{"compound": "GaAl4N5", "space_group": "Imm2", "method": "M06-SX", "calculated E_g^dir [eV]": 4.712}
{"compound": "Sr2H2O2ClBr", "space_group": "P3m1", "method": "DFT-PBEsol", "single-crystal elastic constant C13 [GPa]": 21.60, "single-crystal elastic constant C33 [GPa]": 61.68, "single-crystal elastic constant C44 [GPa]": 10.85, "VRH Poisson's ratio": 0.322, "polycrystalline P-wave velocity [km s⁻¹]": 4.051, "transverse acoustic velocity v_T in polycrystalline form [km s⁻¹]": 2.076}
{"compound": "barium gold arsenide (Ba2AuAs)", "space_group": "Fm-3m", "method": "vdW-DF", "calculated energy band gap [eV]": 0.64}
{"compound": "ordered W0.25Mo0.75S2", "space_group": "P-6m2", "method": "DFT (r2SCAN)", "harmonic mean of the directional hole effective masses [m_e]": 0.739}
{"compound": "indium telluride (In2Te)", "space_group": "C2/m", "system": "-4.5% (001) biaxial strain, out-of-plane dimension fixed", "method": "DFT (LDA)", "average DOS within approximately ±0.2 eV of the Fermi level [states/eV per atom]": 0.346}
{"compound": "YZnPO", "space_group": "R-3m", "method": "hybrid DFT (HSE06)", "calculated energy band gap [eV]": 2.03}
{"compound": "magnesium copper tin sulfide (MgCu2SnS4)", "space_group": "I-42m", "method": "hybrid DFT (HSE06)", "unit-cell edge length a [Å]": 5.550, "cell length c [Å]": 10.86, "theoretical density [g/cm³]": 3.954, "mean distance to the closest neighbouring atom [Å]": 2.363, "avg. distance from Cu to its 4 NNs [Å]": 2.338}
{"compound": "AgBiOSe", "space_group": "P4/nmm", "system": "(110) plane strained biaxially by -1.5%", "method": "hybrid DFT (HSE06)", "calculated energy band gap [eV]": 1.04, "experiment": "unstrained AgBiOSe (P4/nmm): band gap = 0.96 eV (powder, optical characterization)"}
{"compound": "Sr3Ag2Mg2P4", "space_group": "P-3m1", "system": "+2% biaxial strain in the (10-10) plane", "method": "DFT (r2SCAN)", "cell length c [Å]": 15.88, "theoretical density [g/cm³]": 4.088, "mean distance to the closest neighbouring atom [Å]": 2.743, "minimum first-shell distance around Sr [Å]": 3.169, "maximum distance from Sr to its first-shell neighbors [Å]": 3.739, "perpendicular strain ε_⊥ along the (10-10) normal [%]": -1.038}
{"compound": "zirconium titanium niobium nitride (ZrTiNb2N4)", "space_group": "Pmm2", "method": "hybrid DFT (HSE06)", "average DOS within approximately ±0.2 eV of the Fermi level [states/eV per atom]": 0.241}
{"compound": "SrCuAgPbSSe3", "space_group": "P1", "method": "DFT (r2SCAN)", "theoretical density [g/cm³]": 5.922, "mean distance to the closest neighbouring atom [Å]": 2.529, "unit-cell edge length a [Å]": 6.440, "length of lattice vector b [Å]": 6.456, "cell length c [Å]": 6.497, "average of the 4 shortest interatomic distances from the Pb site [Å]": 2.650}
{"compound": "MgRh2ZnGa2 intermetallic", "space_group": "P-3m1", "method": "BEEF-vdW", "average DOS within approximately ±0.2 eV of the Fermi level [states/eV per atom]": 0.430}